Formula  Space group  measured  Functional  Volume [Å³/atom]
Fe2AlB2 MAB phase  -  volume 9.28 Å³/atom (diffraction)  PBEsol  9.0
CsRb3Na2O6  Pmm2  -  MACE-MPA-0 (machine-learned potential)  22.0
MgZn4S5  Imm2  -  r2SCAN  20.2
La3LuN4  Pm-3m  -  LDA  16.6
TiVSi4  Amm2  -  PBE  13.7
Bi3SbS2Se4  Cm  -  r²SCAN+rVV10  27.6
WAs  P63mc  -  PET-OMAD-S (machine-learned potential)  16.9
Bi2Sb2Se3STe2  Pm  -  PBE+D3(BJ)  28.4